We ran r2SCAN on Sc4NiPd2Zn (#166) and found that its density of electronic states g(E) within roughly 0.2 eV on either side of the Fermi level is 0.670 states/eV per atom, its G_VRH is 33.05 GPa, its VRH-averaged elastic modulus E is 90.03 GPa, its elastic constant C11 is 159.4 GPa, its elastic constant C12 is 87.62 GPa and its elastic constant C13 is 80.02 GPa.

We ran r2SCAN on Pb3SnSe2Te2 (#160) and found that its formation energy per atom is -0.52 eV per atom.

We ran HSE12s+SOC on Ti3ZrBi2P2 (#187) and found that its density of electronic states g(E) within roughly 0.4 eV on either side of the Fermi level is 0.353 states/eV per atom.

We ran HISS on IrCu4Ag (#156) and found that its volume per atom is 13.4 Å3/atom.

We ran PBEsol on Ni (+1.5% uniaxial strain along [111]) and found that its volume per atom is 10.5 Å3/atom. In experiments on unstrained Ni (Fm-3m), the volume is 10.94 Å³/atom (293 K, diffraction).

We ran PBEsol on ScNaSnS4 (Imma) (on the lattice of ScAgSnS4) and found that its electron band mass is 0.21 m_0.

When La3CdO (#221) (on the lattice of La3ZnO) is calculated with HSE06, the density of electronic states g(E) within roughly 0.2 eV on either side of the Fermi level is 0.453 states/eV per atom.

When WVS2Se2 (#187) is calculated with r2SCAN+D3(BJ), the magnetization M is 0.16 μB per atom.

We ran r2SCAN on Ba4PbO5 (#79) (on the lattice of Sr4PbO5) and found that its electron band mass is 0.64 m_0.

We ran r2SCAN on CoMnNi4 (#6) (on the lattice of CoPtNi4) and found that its density of electronic states g(E) within roughly 0.2 eV on either side of the Fermi level is 0.884 states/eV per atom, its DOS spin polarization near EF is -64.37 % and its highest spin moment of any atom is 3.675 μ_B.

When MnCo (Pm-3m) is calculated with WC, the density of electronic states g(E) within roughly 0.2 eV on either side of the Fermi level is 0.882 states/eV per atom, the Fermi-surface average of vF is 3.257 10⁵ m/s, the DOS spin polarization near EF is 80.99 % and the highest spin moment of any atom is 2.683 μ_B.

We ran r2SCANh on C10H6S2 (#2) (at 1.5 GPa) and found that its theoretical lowest direct band-gap energy E_dir is 3.148 eV.

We ran MACE-MPA-0 (machine-learned potential) on Cs2InH5 (#123) (+1% uniaxial strain along [110]) and found that its volume per atom is 22.4 Å3/atom.

We ran TASK on Pb5CdSeTe5 (P3m1) and found that its theoretical lowest direct band-gap energy E_dir is 1.658 eV.

We ran WC on AgBSe2 (#15) (remark: doubtful: it includes the strain energy of another functional's geometry) and found that its formation energy per atom is -0.02 eV per atom.

When Pt8SeS7 (P1) (+1.6% uniaxial strain along [010]) is calculated with PBEsol, the volume per atom is 17.2 Å3/atom.

When β-cristobalite SiO2 (I-42d) (+2.25% shear strain between [100] and [001]) is calculated with HSE06, the theoretical band gap Eg is 7.56 eV. As measured, unstrained SiO2 (phase not stated) has a band gap of 9.0 eV (300 K).

We ran LDA on greenockite (CdS) and found that its theoretical lowest direct band-gap energy E_dir is 1.240 eV. In experiments on CdS (P63mc), the band gap is 2.42 eV.

When Ge7Si4C3 (#160) is calculated with vdW-DF-cx, the density of electronic states g(E) within roughly 0.4 eV on either side of the Fermi level is 0.094 states/eV per atom.

We ran r2SCAN on Ca3HfMoO7 (#107) and found that its mass density is 5.301 g cm⁻³, its nearest-neighbor distance averaged over all atoms is 2.103 Å, its unit-cell edge length a is 3.973 Å, its length of lattice vector c is 20.11 Å and its mean distance between the molybdenum site and the 6 closest atoms is 1.998 Å.

We ran SevenNet-0 (machine-learned potential) on K4Ta3NbO12 (#229) and found that its volume per atom is 13.2 Å3/atom.

We ran HSE06 on BaRhPb3 (#107) and found that its density of electronic states g(E) within roughly 0.2 eV on either side of the Fermi level is 0.384 states/eV per atom, its G_VRH is 23.75 GPa, its VRH-averaged elastic modulus E is 62.50 GPa, its elastic constant C11 is 98.87 GPa, its elastic constant C12 is 28.84 GPa and its elastic constant C13 is 41.59 GPa.

We ran HSE06 on Na5HF4 (#12) (+1% biaxial strain in the (010) plane) and found that its theoretical lowest direct band-gap energy E_dir is 6.683 eV, its strain energy per atom is 0.543 meV atom⁻¹ and its half-trace of the in-plane stress tensor (compression negative) is 0.893 GPa.

When Sb2STe2 (#12) is calculated with rev-vdW-DF2, the formation energy per atom is 0.01 eV per atom.